Calculated properties

At the GW (G0W0 from PBEsol) level, AlGaIn2N4 (P3m1) (-0.5% biaxial strain parallel to (0001)) shows a theoretical E_gap of 1.10 eV.
According to PBEsol, Sr3PSb (Pmm2) has an atomic volume of 39.9 Å^3/atom.
According to PBEsol, AlInO3 (Pm-3m) (6 GPa) has an atomic volume of 9.7 Å^3/atom.
At the PET-OMat-S (machine-learned potential) level, GeS (R3m) shows a G_VRH of 22.85 GPa, a Hill Young's modulus E_H of 57.00 GPa, a single-crystal elastic constant C11 of 88.06 GPa, a single-crystal elastic constant C12 of 25.49 GPa, a single-crystal elastic constant C13 of 28.99 GPa and a single-crystal elastic constant C33 of 34.11 GPa.
At the LDA level, a two-dimensional crystal of Sn2TiS6 (biaxial in-plane strain ε = +1.5%) shows a theoretical minimum direct energy gap of 0.877 eV.
According to SevenNet-l3i5 (machine-learned potential), lead(II) tellurite (PbTeO3) (P21/m) (remark: without LO-TO splitting) has a highest phonon wavenumber at q = 0 (without LO–TO splitting) of 678 cm-1.
According to PBEsol, L11 CoPt (remark: not the ground state) has an E_f of 0.03 eV per atom. In the lab, CoPt (P4/mmm) shows a formation enthalpy of -25 kJ/mol (thermochemical compilation).
At the optB88-vdW level, Ni3SO6 (R3) (ferromagnetic (10-10) planes stacked antiferromagnetically) shows a total magnetic moment per atom of 0.00 μ_B/atom.
According to r²SCAN, Ga3P2As (Imm2) (-1.2% uniaxial strain along [001]) has a direction-averaged hole mass m_h (harmonic mean) of 0.194 m_e, an E_strain of 0.958 meV/atom and a uniaxial stress (tension positive) of -1.145 GPa.
According to PBE, a two-dimensional crystal of ScLiCl4 has a frequency of the lowest Γ-point optical mode (negative values denote imaginary frequencies) of 93.44 cm-1.
At the PBE level, InCu2AlO4 (P-3m1) shows an atomic volume of 12.2 Å^3/atom.
At the PBE level, a two-dimensional crystal of ScTeCl (uniaxial strain of +1.2% in the sheet plane, transverse to the shortest primitive vector) shows an ionization energy of 6.89 eV.
At the r2SCAN+D3(BJ) level, B2NP (Amm2) (2 GPa) shows an electron band mass of 0.42 m_e.
According to PET-OMAD-S (machine-learned potential), LuYO3 (P3m1) has an atomic volume of 13.4 Å^3/atom.
At the PBE level, SnPbAs2 (R3m) shows a density of 5.500 g cm⁻³, a nearest-neighbor distance averaged over all atoms of 2.690 angstrom, a unit-cell parameter a of 4.222 angstrom, a unit-cell parameter c of 27.92 angstrom and a mean distance between the As site and its first-shell neighbors of 2.738 angstrom.
According to BLYP, half-Heusler yttrium palladium bismuthide (F-43m) has a longitudinal wave speed c_L in a polycrystal of 3.684 km/s, a polycrystalline transverse sound velocity of 1.938 km/s and a Debye temperature from elastic constants of 215.7 K.